{"formula": "AuCu3-type ScIn3", "sg": "Pm-3m", "case": "-3.6% uniaxial strain along [111]", "xc": "PBEsol", "average volume per atom [Å^3/atom]": 21.8, "measured": "unstrained ScIn3 (Pm-3m): volume 22.18 Å³/atom (diffraction)"}
{"formula": "AlB3N3P", "sg": "#156", "xc": "PET-OMat-S (machine-learned potential)", "remark": "doubtful: it includes the strain energy of another functional's geometry", "formation energy [eV per atom]": -0.77}
{"formula": "PSe", "sg": "P-3m1", "xc": "B3LYP", "remark": "doubtful: the step to a band edge, which was taken from another method's bands, may not hold here", "calculated VBM–CBM gap [eV]": 0.49}
{"formula": "Bi2ScSbSe2Te4", "case": "sheet, strained +6% along both in-plane axes", "xc": "GLLB-SC", "orientationally averaged effective hole mass (harmonic average) [m0]": 1.165}
{"formula": "InAlO3", "sg": "R3c", "case": "+2% uniaxial strain along [1-100]", "xc": "SevenNet-0 (machine-learned potential)", "average volume per atom [Å^3/atom]": 10.6}
{"formula": "Fe3CoNi", "sg": "#42", "case": "(100) biaxial strain, ε = -3.6%", "xc": "PBEsol", "a [angstrom]": 3.033, "lattice parameter b [angstrom]": 3.786, "c [angstrom]": 18.85, "density ρ [g cm⁻³]": 8.753, "mean distance to the closest neighbouring atom [angstrom]": 2.406, "min. Co–1NN distance [angstrom]": 2.421}
{"formula": "Mg2TiSiO6", "sg": "#146", "case": "uniaxially strained by -2.4% along [0001]", "xc": "PBEsol", "orientationally averaged effective hole mass (harmonic average) [m0]": 1.443, "E_strained − E_unstrained [meV per atom]": 4.772, "uniaxial stress σ (positive in tension) [GPa]": -6.374}
{"formula": "ZnSnO2", "sg": "#11", "xc": "LDA", "calculated VBM–CBM gap [eV]": 1.09}
{"formula": "ZnI2O6", "sg": "#4", "case": "under biaxial strain of +1.5% in the (001) plane, other dimensions fixed", "xc": "PET-MAD-S 1.6 (machine-learned potential)", "E_strained − E_unstrained [meV per atom]": 1.841, "average in-plane stress (σxx + σyy)/2 (tensile > 0) [GPa]": 1.280}
{"formula": "ordered In0.2Al0.8P", "sg": "#160", "xc": "PBEsol", "electron effective mass [m0]": 0.34}
{"formula": "GeSi3C3Sn", "sg": "P3m1", "case": "at 6 GPa", "xc": "GFN1-xTB (tight binding)", "average volume per atom [Å^3/atom]": 13.1}
{"formula": "Rb2SrPbBr6", "sg": "P21/c", "case": "-2.4% uniaxial strain along [100]", "xc": "PBE0@PBE", "calculated direct gap Eg,dir [eV]": 4.015}
{"formula": "Mg2Co3Pd3C2", "sg": "#115", "xc": "MACE-MPA-0 (machine-learned potential)", "compression modulus [GPa]": 142}
{"formula": "NbPS", "sg": "#71", "case": "uniaxially strained by +1% along [100]", "xc": "MACE-MPA-0 (machine-learned potential)", "average volume per atom [Å^3/atom]": 16.4, "measured": "unstrained NbPS (Immm): volume 16.08 Å³/atom (diffraction)"}
{"formula": "Ti2PtNiSi2", "sg": "#11", "case": "under +2.25% shear between [100] and [010]", "xc": "PBEsol", "E_strained − E_unstrained [meV per atom]": 2.842, "tangential stress [GPa]": 2.931}
{"formula": "Bi3Te2O", "sg": "#164", "xc": "PBE+D3(BJ)", "average volume per atom [Å^3/atom]": 27.7}
{"formula": "GeSi5", "sg": "Pmma", "case": "at 4.5 GPa", "xc": "GW (G0W0@PBE)", "calculated VBM–CBM gap [eV]": 0.96}
{"formula": "perovskite KMgF3", "sg": "#221", "case": "+3% uniaxial deformation along [110], cell otherwise fixed", "xc": "PBEsol", "min. optical phonon freq. at Γ (imag. as negative) [cm⁻¹]": 124.2, "⟨ε∞⟩": 2.084, "n∞ (orientational average)": 1.444, "measured": "unstrained KMgF3 (Pm-3m): electronic permittivity 1.85 (single crystal, infrared reflectivity at room temperature), refractive index 1.404 (at 632.8 nm)"}
{"formula": "Hf4Ti4Si5", "sg": "#65", "case": "(001) biaxial strain, ε = -1.5%", "xc": "PBE", "a [angstrom]": 7.973, "lattice parameter b [angstrom]": 8.642, "c [angstrom]": 6.851, "density ρ [g cm⁻³]": 7.359, "mean distance to the closest neighbouring atom [angstrom]": 2.637, "min. Hf–1NN distance [angstrom]": 2.683}
{"formula": "BiIn3O6", "sg": "#146", "xc": "PBEsol", "average volume per atom [Å^3/atom]": 13.6}
{"formula": "Sn2HfGeN4", "sg": "Cm", "xc": "PET-OMAD-S (machine-learned potential)", "formation energy [eV per atom]": -0.43}
{"formula": "ZrO2", "sg": "#60", "xc": "PBE", "orientationally averaged effective hole mass (harmonic average) [m0]": 2.496}
{"formula": "W3MoSe8", "sg": "Imm2", "case": "+1.6% biaxial strain in the (010) plane", "xc": "PBE+D3(BJ)", "a [angstrom]": 3.333, "lattice parameter b [angstrom]": 25.39, "c [angstrom]": 5.773, "density ρ [g cm⁻³]": 8.698, "mean distance to the closest neighbouring atom [angstrom]": 2.543, "min. W–1NN distance [angstrom]": 2.539}
{"formula": "C11b TaNi2", "xc": "PBE", "average volume per atom [Å^3/atom]": 13.3, "measured": "volume 13.11 Å³/atom (diffraction)"}
{"formula": "rhombohedral LaFeO3", "sg": "#167", "case": "under 2 GPa pressure", "xc": "PBEsol", "orientationally averaged effective hole mass (harmonic average) [m0]": 0.504, "maximum spin magnetic moment on a single atom [Bohr magnetons]": 3.638, "measured": "LaFeO3 (Pnma) at ambient pressure: ordered moment 4.6 μB (for Fe)"}
{"formula": "PdCoGeSi", "sg": "#99", "xc": "SevenNet-l3i5 (machine-learned potential)", "remark": "doubtful: it relaxed to a cell whose proportions differ from the given one's by over 8%", "Voigt–Reuss–Hill shear modulus [GPa]": 31.56, "modulus of elasticity (Hill average) [GPa]": 87.70, "Hill-averaged Poisson ratio": 0.389, "longitudinal wave velocity of the polycrystalline aggregate [km/s]": 4.693, "polycrystalline transverse sound velocity [km/s]": 1.998, "Debye temperature ΘD from the average sound velocity [K]": 279.2}
{"formula": "InB2As3", "sg": "#187", "xc": "optB86b-vdW", "remark": "doubtful: it includes the strain energy of another functional's geometry", "formation energy [eV per atom]": 0.39}
{"formula": "ordered Hf0.5Zr0.5O2", "sg": "#115", "xc": "HSE06@PBE", "calculated VBM–CBM gap [eV]": 6.29}
{"formula": "ordered Ge0.5Si2Sn0.5C2", "sg": "#156", "case": "(11-20) biaxial strain, ε = -0.8%", "xc": "PBE", "average volume per atom [Å^3/atom]": 13.3}
{"formula": "RuAl2", "sg": "#70", "case": "uniaxially strained by +1% along [100]", "xc": "PBEsol", "remark": "doubtful: the gap is so narrow that the bands may be crossed or inverted", "calculated direct gap Eg,dir [eV]": 1.197}
{"formula": "VSnS2Se2", "case": "sheet, uniaxial strain εyy = +1.5%, y in-plane and ⊥ shortest lattice vector", "xc": "PBE", "a [angstrom]": 3.460, "lattice parameter b [angstrom]": 6.610, "mean distance to the closest neighbouring atom [angstrom]": 2.488, "height difference Δz between the highest and lowest atoms [angstrom]": 3.237, "min. S–1NN distance [angstrom]": 2.406, "maximum first-shell S–neighbour separation r_max [angstrom]": 2.643}
{"formula": "VTi3Si3Ge", "sg": "#6", "xc": "optB86b-vdW", "DOS within ~0.2 eV of EF [states/eV per atom]": 0.537}